Calculated properties

- YCd4O(BO3)3 (Cm): HSE06 hybrid DFT ΔE_f -2.1 eV/atom
- yttrium aluminum garnet (YAG): HSE06 hybrid DFT cell parameter a 11.995 Å; vs lab value: a = 12.002 Å (garnet)
- Tl-2212 (Tl-2212): revPBE cell parameter a 3.929 Å, unit-cell parameter c 30.664 Å; vs lab value: a = 3.855, c = 29.318 Å (tetragonal)
- cubic Fe2GeO4 (iron orthogermanate) (No. 227): BEEF-vdW net magnetic moment μ 1.1 μB per atom
- antifluorite magnesium stannide (No. 225): HSE06+D3 V/N 24 Å³ per atom; vs lab value: volume = 25.80 Å³/atom (diffraction)
- half-Heusler titanium nickel tin (No. 216): DFT (PBE) P-wave velocity 5.51 km s⁻¹, transverse sound speed c_T 3.09 km s⁻¹, θ_D 394 K; vs lab value: Debye temperature = 417 K (calorimetric, low-temperature specific heat)
- rock-salt tantalum carbide (No. 225): HSE06 hybrid DFT polycrystalline shear modulus G 248 GPa, polycrystalline Young's modulus E 602 GPa, effective isotropic Poisson ratio 0.216, C11 801 GPa, C12 130 GPa, C13 130 GPa; vs lab value: shear modulus = 221 GPa, Young's modulus = 537 GPa (room-temperature experiment of Brown et al. 1966), Poisson's ratio = 0.24 (face centered cubic), C11 = 550 GPa (B1, single crystal, neutron data), C12 = 150 GPa (B1, single crystal, neutron data)
- Ba3ThSe7 (Imm2): DFT-LDA V/N 30 Å³ per atom
- tetragonal LuNi2B2C (lutetium nickel borocarbide) (No. 139): B3LYP θ_D 433 K; vs lab value: Debye temperature = 360 K (calorimetric, specific heat)
- siderite (iron carbonate): PBEsol, at 300 K with vibrations, on the crystal relaxed again in that V/N 10 Å³ per atom; vs lab value: volume = 9.77 Å³/atom (diffraction)
- beta-K2SO4-type barium orthosilicate: RPBE cell parameter a 7.633 Å, b 5.947 Å, unit-cell parameter c 10.576 Å; vs lab value: a = 7.507, b = 5.811, c = 10.22 Å (powder XRD, on the paper's own axes)
- B20 CoSi (P213): r2SCANh C33 443 GPa, C44 143 GPa, C66 143 GPa; vs lab value: C44 = 115.9 GPa (single crystal, 300 K)
- monoclinic Bi4Pb7Se13 (No. 12): optB86b-vdW theoretical band gap 0.5 eV; vs lab value: band gap = 0.29 eV (monoclinic)
- sursassite Mn2Al3Si3O14H3: vdW-DF2 C33 247 GPa, C44 48.2 GPa, C66 82.0 GPa
- monoclinic CePO4 (cerium phosphate) (No. 14): B3LYP C33 157 GPa, C44 50.0 GPa, C66 46.0 GPa
- Cr3Si-type V3Ge: MS2 polycrystalline shear modulus G 68.0 GPa, polycrystalline Young's modulus E 183 GPa, effective isotropic Poisson ratio 0.346, C11 327 GPa, C12 133 GPa, C13 133 GPa; vs lab value: C11 = 297 GPa, C12 = 108.2 GPa (A15, single crystal, 298 K)
- RbPSe6 (Pca21), on the r2SCAN+rVV10 structure: HSE06 hybrid DFT theoretical smallest valence-to-conduction band separation at the same k-point 2.71 eV
- TbVO4 (I41/amd): rev-vdW-DF2 V/N 14 Å³ per atom; vs lab value: volume = 13.58 Å³/atom (diffraction)
- C14 Mn2Hf: PBE0 (remark: in its own antiferromagnetic order) net magnetic moment μ 0.0 μB per atom
- NaCl-type barium selenide: r2SCAN0 ε(0) 11; vs lab value: static permittivity = 10.7
- cubic LuN (lutetium nitride) (No. 225): BLYP ΔE_f -1.8 eV/atom; vs lab value: formation enthalpy = -72.2 kcal/mol (NaCl type)
- rock-salt yttrium monosulfide (No. 225): r2SCAN meta-GGA polycrystalline shear modulus G 48.3 GPa, polycrystalline Young's modulus E 125 GPa, effective isotropic Poisson ratio 0.293, C11 243 GPa, C12 29.0 GPa, C13 29.0 GPa; vs lab value: shear modulus = 48.88 GPa (NaCl type, polycrystal), Young's modulus = 125.5 GPa (single crystal, isotropic average of ultrasonic single-crystal elastic constants), Poisson's ratio = 0.284 (NaCl type, polycrystal), C11 = 250 GPa, C12 = 20 GPa
- cubic K (potassium) (No. 229): vdW-DF-cx V/N 74 Å³ per atom; vs lab value: volume = 72.23 Å³/atom (78 K, diffraction)
- TmFeO3 (Pnma): r2SCAN0 V/N 11 Å³ per atom; vs lab value: volume = 11.10 Å³/atom (diffraction)
- chalcopyrite zinc tin arsenide: vdW-DF2 ΔE_f -0.2 eV/atom; vs lab value: formation enthalpy = -58.6 kJ/mol
- hcp terbium (No. 194): vdW-DF-cx C33 87.2 GPa, C44 22.0 GPa, C66 25.7 GPa; vs lab value: C33 = 74.4 GPa (single crystal), C44 = 21.6 GPa (295 K, measured values compiled by Hearmon)
- Ta4AlC3 (P63/mmc): r2SCAN meta-GGA K_0 253 GPa; vs lab value: bulk modulus = 261 GPa (high-pressure X-ray diffraction)
- rhombohedral CsGeI3 (cesium germanium iodide) (No. 160): revTPSS V/N 44 Å³ per atom; vs lab value: volume = 42.79 Å³/atom (293 K, diffraction)
- double perovskite NbAlCa2O6: DFT (PBEsol) optical dielectric constant 4.63
- K2SO4 (Pnma): r2SCAN0 theoretical smallest valence-to-conduction band separation at the same k-point 8.63 eV
- cubic IrAs3 (iridium triarsenide) (No. 204): revPBE polycrystalline shear modulus G 82.8 GPa, polycrystalline Young's modulus E 203 GPa, effective isotropic Poisson ratio 0.227, C11 244 GPa, C12 64.5 GPa, C13 64.5 GPa
- defect chalcopyrite zinc thiogallate: r2SCAN+D3 ΔE_f -0.9 eV/atom